Simulation summary

HSE06@PBE run on tin carbide in P63mc, applied [1-100]–[11-20] shear of +4.5% finished: theoretical Eg = 1.44 eV
PW91 run on SnSi3 in Fmm2, (010) in-plane biaxial strain of +1.5%, no out-of-plane cell relaxation (remark: doubtful: so small a gap may close between the k-points) finished: theoretical Eg = 0.10 eV
HSE06@PBE run on SnSiO4 in Cc, applied [010]–[001] shear of +5.4% finished: theoretical Eg = 4.77 eV
r2SCAN meta-GGA run on Mg4SSe3 in Pm, -3.6% uniaxial strain along [001] finished: theoretical Eg = 3.39 eV
DFT-LDA run on MoCoSi4 in Cmme finished: theoretical Eg = 0.00 eV
DFT-LDA run on orthorhombic germanium monoselenide, -1% (100) biaxial strain finished: theoretical Eg = 0.35 eV [observed: unstrained GeSe (orthorhombic, Pnma): band gap = 1.16 eV]
PBE+D3(BJ) run on hcp elemental silver, (0001) in-plane biaxial strain of +3%, no out-of-plane cell relaxation finished: theoretical Eg = 0.00 eV [observed: unstrained Ag (phase not stated): band gap = 0 eV (a metal, no gap)]
HSE03 run on WMoO6, sheet finished: theoretical Eg = 2.11 eV
GGA-PBE run on GaInZn4O7 in P63/mmc finished: theoretical Eg = 0.94 eV [observed: GaInZn4O7 (amorphous): optical gap = 2.85 eV (298 K, nominal target composition, film Zn content differs, Tauc plot)]
PBE0 run on tetragonal perovskite BTO, -1% (100) biaxial strain finished: theoretical Eg = 4.09 eV [observed: unstrained BaTiO3 (perovskite, P4mm): band gap = 3.3 eV (approximate)]
WC run on Ni2FeSe4 in Fd-3m finished: theoretical Eg = 0.00 eV [observed: Ni2FeSe4 (C2/m): band gap = 0 eV (metallic, no gap)]
DFT-LDA run on Mg2GeSnO6 in Cc finished: theoretical Eg = 2.02 eV
PBE0@PBE run on MoHfLi2O6 in C2 finished: theoretical Eg = 5.21 eV
GGA-PBEsol run on Mo2VC3 in P-6m2, lattice fixed to that of TaMo2C3 finished: theoretical Eg = 0.00 eV
HSE06 hybrid DFT run on cubic CsSnBr3 in Pm-3m, +2.4% biaxial strain in the (111) plane, other dimensions held finished: theoretical Eg = 0.86 eV
HSE06 hybrid DFT run on GaInTe2 in P-6m2 finished: theoretical Eg = 0.72 eV
GW (G0W0@LDA) run on 2H-MoTe2 in P63/mmc finished: theoretical Eg = 0.99 eV [observed: band gap = 1.0 eV (2H)]
HSE06@PBE run on Al2CdSe2Te2 in C2, -1.5% (001) biaxial strain finished: theoretical Eg = 2.31 eV
GGA-PBE run on Sc2PI3 in P4/mmm finished: theoretical Eg = 0.00 eV
HSE06@PBE run on Nb2Pb4O9 in P-3m1 finished: theoretical Eg = 3.48 eV
HSE06@PBE run on Tl9Sb2AsS9 in P3m1, +1% (11-20) biaxial strain finished: theoretical Eg = 2.14 eV
GGA-PBE run on lead iron tantalate in P4/mmm, +2% (100) biaxial strain finished: theoretical Eg = 0.00 eV
GW (G0W0@LDA) run on zinc blende ZnS in F-43m finished: theoretical Eg = 3.35 eV [observed: band gap = 3.68 eV (cubic, 298 K)]
HSE06@PBE run on zinc blende aluminium phosphide, 3 GPa finished: theoretical Eg = 2.26 eV [observed: AlP (F-43m) at ambient pressure: band gap = 2.45 eV (300 K, indirect)]
GGA-PBE run on MgNaP in P63mc, +1.5% (0001) biaxial strain finished: theoretical Eg = 0.98 eV
WC run on GeSiO4 in Cmmm, under uniaxial strain of +0.5% in the [100] direction finished: theoretical Eg = 2.61 eV
GGA-PBE run on ZrSSe, freestanding sheet finished: theoretical Eg = 0.73 eV
HSE06@PBE run on Ga4Te3Se in P3m1, +1.5% (0001) biaxial strain finished: theoretical Eg = 0.22 eV
GGA-PBE run on AlGaInP3 in P3m1, +1% (0001) biaxial strain finished: theoretical Eg = 1.16 eV
PBEsol0 run on VInSr2S6 in Pmm2, 4 GPa finished: theoretical Eg = 0.99 eV
r2SCAN meta-GGA run on In2Ga3AuAs6 in P3m1 finished: theoretical Eg = 0.00 eV
GGA-PBEsol run on Hf3ZrCN3 in Pm, +1.6% uniaxial strain along [100] finished: theoretical Eg = 0.00 eV